DFT results

Within rev-vdW-DF2, an ordered monolayer of the phosphonic acid C10H6F17O3P (R-PO(OH)2 → RPO3H* + H*, R = 1H,1H,2H,2H-perfluorodecyl, H* on a surface anion) on pristine m-HfO2(001) (1.9 molecules/nm², 1 per cell) (remark: this kind of calculation missed its lab check; protons moved, so the layer isn't quite the equation's product; includes a rearrangement of the surface; the reference surface relaxed to a lower form) is found to have an adlayer thickness from the outermost atom of the uncoated surface to that of the adsorbates, disregarding hydrogen of 8.9 Å.
gaseous Hf(O)H (name: hydridooxohafnium) was studied in binary-encounter-Bethe (BEB) theory on Hartree-Fock orbitals with an ωB97M-V threshold (remark: not checked against measurements; Hartree-Fock's electronic state may differ from DFT's), where its ionization rate constant Kiz for Maxwellian electrons at Te = 2 eV equals 5.9e-16 m³/s, its ionization rate constant Kiz for Maxwellian electrons at Te = 3 eV equals 3.2e-15 m³/s, its ionization rate constant Kiz for Maxwellian electrons at Te = 5 eV equals 1.5e-14 m³/s and its ionization rate constant Kiz for Maxwellian electrons at Te = 10 eV equals 6e-14 m³/s.
Within transition-state theory on r²SCAN+rVV10, bis(tert-butylimido)bis(dimethylamido)molybdenum adsorbed on a full inhibitor layer of aniline (bound by aniline → C6H6N* + ½ H2; 4.5 per nm²), less one molecule per cell, on clean TiN(100) (1.78 nm² periodic slab model) (remark: not checked against measurements; with estimated vibrations) is found to have a base-10 logarithm of the rate constant for desorption of the intact molecule in s⁻¹ at 150 °C of 12.3.
Within B2GP-PLYP-D3(BJ)//ωB97X-D3(BJ), gaseous BeBr2 (name: beryllium dibromide) (remark: not checked against measurements) is found to have a vertical ionization energy of 11.02 eV, an adiabatic ionization potential of 11.05 eV, an adiabatic electron affinity Eea of 0.44 eV and a negative-ion vertical detachment energy of 1.48 eV.
Within r²SCAN, an In atom (bonded to 5 O at 2.02 to 2.30 Å) (the higher in coupling of 2 such) in amorphous indium-zinc oxide (1:1 In:Zn) (defect-free, melt-quenched sample 1) (remark: such values missed their lab check, which had only other elements; a learned potential made the glass) is found to have a ¹¹⁵In quadrupole coupling C_Q (eQV_zz/h) of -180 MHz and an electric field gradient asymmetry parameter of 0.63.
vacancy-compensated Y-doped Pca2₁ HfO2, Y on 6.25% of cation sites and vacancies on 1.56% of O sites ((001) film, εxx = εyy = +3%, single SQS cell (Hf30Y2O63)) was studied in GGA-PBEsol (remark: not checked against measurements), where its a-axis length equals 5.398 Å, its b-axis length equals 5.184 Å and its unit-cell dimension along the c axis equals 4.988 Å.
the gas-phase reaction Ni(CO)3(thf) → Ni(CO)2(thf) + CO (thf: tetrahydrofuran) was studied in PBE0-D3(BJ), where its r(Ni-C), leaving ligand, reactant geometry equals 1.779 Å, its total Wiberg-Mayer bond order to the leaving ligand equals 0.72, its compliance-based force constant of the bond that breaks equals 245 N/m, its Bader fragment charge of the leaving ligand before dissociation equals -0.19 e and its bond snapping energy (electronic, unrelaxed fragments) equals 180 kJ mol⁻¹.
The reaction Si-H* + MoOCl4 → Si-(MoOCl4·H)* on α-cristobalite SiO2(101) slab with 4.9 Si-H terminations per nm² of surface (1.63 nm² periodic slab model) was studied in HSE06-D3(BJ)//r²SCAN+rVV10 (remark: r2SCAN+rVV10 missed its lab check on barriers), where its Ea from the adsorbed state equals 1.44 eV and its ETS relative to the separated reactants equals 0.75 eV.
Within RPBE ΔSCF on r²SCAN+rVV10 geometries, a C atom (in C3H9Si; bonded to 3 H and Si; one of 3 alike) of the adsorbed product of the step SiMe3(NMe2) → SiMe3* + NMe2* on (2×2)-O/Ru(0001) (0.25 ML, hcp hollow) (areal coverage of 0.99 per square nanometer) (remark: not checked against measurements; the product may have lower forms; the hole is probably overscreened in this small cell) is found to have a C 1s core-level shift vs. C bound to 3 H and Si in gas-phase DMATMS after adding the work function of the adsorbate-free surface of -0.44 eV.
the gas-phase dissociation ZrCl2(NEt2)⁺ (rearranged) → ZrCl2⁺ + NEt2 was studied in ωB97M-V//ωB97X-D3(BJ) (remark: not checked against measurements), where its 0 K dissociation energy equals 4.79 eV.
Al(C2H5)I2 adsorbed on Al/Sc-terminated Al3Sc(111) was studied in rev-vdW-DF2 (remark: some starts fell apart, so it may be short-lived), where its largest Al-I bond length inside the adsorbate equals 2.83 Å.
Within r²SCAN on r²SCAN+rVV10 geometries, a free-standing (111) film of 5 cation layers cut from polar orthorhombic (Pca21) ZrO2 (polar axis c, with 4 HF taken up on each face per 46 Å² cell) (remark: not checked against measurements; some molecules are loosely bound and turn easily; sensitive to the arrangement of H) is found to have a difference in vacuum energy level, positively poled face minus negatively poled face of -2.27 eV.
Within transition-state theory on rev-vdW-DF2//r²SCAN+rVV10, the reaction SiH2Cl2(g) → SiHCl2* + H* (dissociative adsorption) at the two atoms of one dimer (bare Si and bare Si) on clean Si(001)-2×1, with one Ga atom just under the site (2.36 nm² cell) (remark: r2SCAN+rVV10 missed its lab check on barriers) is found to have a log10 of the rate coefficient in s⁻¹ for crossing the barrier out of the adsorbed state at 800 °C of 11.2.
SiMe3Cl adsorbed on amorphous Si3N4 with 4.3 NH2 and 4.3 NH per nm² (undissociated, 0.86 molecules/nm²) was studied in r²SCAN+rVV10 (remark: one small patch, and a learned potential made the glass; the surface is metastable, as it has a lower form), where its shortest nonbonded Cl···H distance between adsorbate Cl and surface H equals 2.73 Å and its largest change in Si–Cl bond distance upon adsorption equals 0.020 Å.
a free pair of neutral beryllium and silver atoms (lowest-energy state found, with respect to the isolated atoms) was studied in scalar-relativistic ωB97M-V (remark: not checked against measurements), where its E_int at R = 0.4 Å equals 757.9 eV, its E_int at R = 0.45 Å equals 549.4 eV, its E_int at R = 0.5 Å equals 409.6 eV, its E_int at R = 0.6 Å equals 241.7 eV, its E_int at R = 0.7 Å equals 147.7 eV and its E_int at R = 0.8 Å equals 89.49 eV.
Within r²SCAN, an O atom (bonded to 2 In and 2 Zn; 2.72 Å from the defect) at interstitial H (charge -1; as a hydroxyl; nearest metals Zn at 2.3 Å, Zn at 2.3 Å, Zn at 2.5 Å, In at 2.7 Å and In at 3.1 Å) in a-InGaZnO (In:Ga:Zn = 4:2:3) (remark: not checked against measurements; a learned potential made the glass; it may ionize in a larger cell; metals trap two of the electrons, and in HSE06 such forms are almost never as stable as charge +1; without the cell's charged background, about 0.2 eV higher per unit of positive charge; with the core hole its sign may differ) is found to have an O 1s binding energy shift in the initial-state approximation, relative to the O mean in the pristine film of 0.40 eV and a defect-induced initial-state shift in the O 1s binding energy of the same atom of -0.10 eV.
An O atom (bonded to 2 In and 2 Zn; 3.29 Å from the defect) at interstitial H (charge -1; as a hydroxyl; nearest metals Zn at 2.4 Å, Zn at 2.5 Å, Zn at 2.6 Å, Zn at 2.6 Å and Zn at 2.7 Å) in amorphous In-Zn oxide (In:Zn = 1:3) was studied in HSE06 on r²SCAN geometries (remark: such values missed their lab check; a learned potential made the glass; it may ionize in a larger cell; metals trap two of the electrons, and in HSE06 such forms are almost never as stable as charge +1), where its ¹⁷O quadrupolar coupling constant C_Q equals -2.58 MHz.
Within transition-state theory on HSE06-D3(BJ)//r²SCAN+rVV10, the reaction O-[C3H9Si]* + Hf(NMe2)4 → O-Hf(NMe2)3* + [C3H9Si]NMe2 (Hf(NMe2)4 = tetrakis(dimethylamido)hafnium) at a full inhibitor layer of (dimethylamino)trimethylsilane (bound by SiMe3(NMe2) + H* → SiC3H9* + C2H7N; 3.4 per nm²) on a-TiO2 (4.1 OH/nm²) (cell footprint 1.46 nm², gas pressure set to 10 Pa) (remark: not checked against measurements; from a constrained structure, not a true saddle; one patch of a glass that a learned potential made; with estimated vibrations) is found to have an activation energy of the reaction from the adsorbed state, from the local Arrhenius slope at 250 °C of 1.57 eV, a log10[k(250 °C)/s⁻¹] for the adsorbed precursor state reacting of -5.9, a log kb (base 10, backward reaction, s⁻¹) at 250 °C of 2.5 and a log10 of the reaction probability per surface collision at 250 °C of -19.2.
Within rev-vdW-DF2, the reaction IrO* → Ir* + O* on Ir(111) precovered with 7.8 O per nm² (periodic surface cell of 1.03 square nanometres) (remark: this method missed its lab check on clean surfaces' barriers) is found to have a barrier height from the adsorbed reactant to the transition state of 2.42 eV and a transition-state energy relative to that on the clean surface, both referenced to the gas phase of 1.92 eV.
Within r²SCAN with HSE06 band edges, vanadium at the Zn position in indium gallium zinc oxide (R3m) (growth conditions chosen to minimise the dopant's formation energy, chemical potentials of -2.22 eV (V) and -0.21 eV (Zn) referenced to the elements) (remark: not checked against measurements) is found to have a defect formation energy at the valence band maximum (q = +2) of -5.19 eV and a defect formation energy at the valence band maximum (q = +1) of -2.90 eV.
A free-standing (111) slab, 0.43 nm thick, of ruthenium aluminide (Pm-3m) (thickness 5 atomic layers, two Al-terminated surfaces, T = 300 K, I ∥ [10-1]) was studied in PBEsol on rescaled r²SCAN geometries (remark: not checked against measurements; functionals differ widely on its moments), where its ballistic electrical conductance per unit transverse length equals 4.14 G₀/nm, its area-specific ballistic conductance G_bal/A equals 0.747 ×10¹⁵ S/m², its ratio of ballistic conductance per cross-sectional area to that of the bulk equals 0.545 and its σ/σ_bulk in the constant relaxation time approximation with τ = τ_bulk equals 0.342.
interstitial O in amorphous Ga-Zn oxide (Ga:Zn = 5:1) (at a site where it rests at charge 0 as a peroxide ion, with O bonded to Zn at 2.05 Å, Ga at 2.11 Å, Ga at 2.34 Å, and O bonded to Ga at 1.83 Å, Fermi level at the conduction band minimum, against ½O2) was studied in DD-PBE0 (remark: a learned potential made the glass; not checked against measurements, and a related check on crystals missed; one site in one model), where its formation energy at charge 0 equals 1.15 eV and its formation energy at charge -2 equals -3.16 eV.
model 2 of the a-SiO2/a-InGaZnO4 interface with a nearby oxygen vacancy (6.4 Å into the amorphous InGaZnO4 from interface 2, total charge +2, reaction: H in the O vacancy + H on a nearby anion → the vacancy + H2) was studied in r²SCAN + transition-state theory with a kT/h prefactor (remark: one path at one site in one model; an end point may not be fully relaxed; not checked against measurements), where its lg(kf/s⁻¹), ZPE-corrected, at 125 °C equals -0.6, its lg(kf/s⁻¹), ZPE-corrected, at 400 °C equals 5.1, its log10 of the ZPE-corrected reverse rate constant in s⁻¹ at 125 °C equals 8.5 and its log10 of the ZPE-corrected reverse rate constant in s⁻¹ at 400 °C equals 10.5.
NiSi (Pnma) was studied in r²SCAN, where its B0 equals 182 GPa. Experimentally, NiSi (Pnma) has a bulk modulus of 165 GPa (powder, 300 K, synchrotron X-ray diffraction in a diamond anvil cell).